Simulation summary

| compound | space group | case | method | remark | result | lab value |
|---|---|---|---|---|---|---|
| InAl3P3As | Pmm2 | - | PBEsol | - | formation energy -0.4 eV per atom | - |
| trigonal SrLaPt$_2$As$_2$ | No. 164 | - | r2SCAN | - | bulk resistivity × MFP, c direction 1332 10⁻¹⁶ Ω m² | - |
| rhombohedral AgCu$_5$ | No. 155 | - | r2SCAN | - | density 9.435 g/cc; ⟨d$_{NN}$⟩ 2.566 Å; cell parameter a 4.505 Å; lattice constant c 12.78 Å; Ag-site bond length averaged over the 12 nearest neighbours 2.610 Å | - |
| rhombohedral Cr$_2$MoRu | No. 166 | - | r2SCAN | - | formation energy 0.3 eV per atom | - |
| Fr2MoAgCl6 | Fm-3m | - | HSE06 | without LO-TO splitting | ω$_{max}$(Γ) 296 1/cm | - |
| tetragonal CaMg$_2$Cu$_2$ | No. 139 | - | optB88-vdW | - | DOS within ~0.2 eV of E$_F$ 0.480 states/eV per atom | - |
| tetragonal MgHgSi$_2$Sb$_4$ | No. 82 | - | PET-MAD-S 1.6 (machine-learned potential) | without LO-TO splitting | ω$_{max}$(Γ) 336 1/cm | - |
| spinel Ni$_2$GeO$_4$ | - | (001) biaxial strain, ε$_∥$ = +2%, ε$_⊥$ = 0 | mTASK | - | magnetization M 0.6 μ_B/atom | - |
| hexagonal CaHOBr | No. 186 | - | LDA | - | calculated VBM–CBM gap 4.5 eV | - |
| rhombohedral NbHfCN | No. 160 | - | r2SCAN | - | density 10.72 g/cc; ⟨d$_{NN}$⟩ 2.242 Å; cell parameter a 3.188 Å; lattice constant c 15.70 Å; Hf-site bond length averaged over the 6 nearest neighbours 2.263 Å | - |
| ScO2 | P-1 | +3% uniaxial strain along [001] | HSE03 | - | calculated VBM–CBM gap 0.0 eV | - |
| C49 TiSi$_2$ | - | (100)-plane biaxial strain: +2% | OFR2 | - | calculated VBM–CBM gap 0.0 eV | unstrained TiSi2 (C49, Cmcm): band gap 0 eV (metallic, no gap) |
| orthorhombic Ga$_4$PBiSb$_2$ | No. 25 | - | SevenNet-0 (machine-learned potential) | - | Voigt–Reuss–Hill shear modulus 15.51 GPa; VRH Young's modulus 41.41 GPa; Hill-averaged Poisson ratio 0.335; longitudinal wave speed c$_L$ in a polycrystal 3.333 km s⁻¹; shear sound speed (polycrystalline) 1.662 km s⁻¹; Debye temperature (elastic) 182.5 K | - |
| rhombohedral GeSi$_6$C | No. 160 | [1$\bar{1}$00] axis strained uniaxially by +0.8% | PET-OMat-S (machine-learned potential) | without LO-TO splitting | ω$_{max}$(Γ) 730 1/cm | - |
| rhombohedral LaAlO$_3$ | - | [11$\bar{2}$0] axis strained uniaxially by -1% | HSE06 | - | calculated VBM–CBM gap 4.8 eV | unstrained LaAlO3 (rhombohedral perovskite, R-3c): band gap 5.5 eV (single crystal, 300 K, VUV optical absorption) |
| orthorhombic ordered BeSe$_{0.75}$S$_{0.25}$ | No. 38 | - | r2SCAN+D3(BJ) | without LO-TO splitting | ω$_{max}$(Γ) 589 1/cm | - |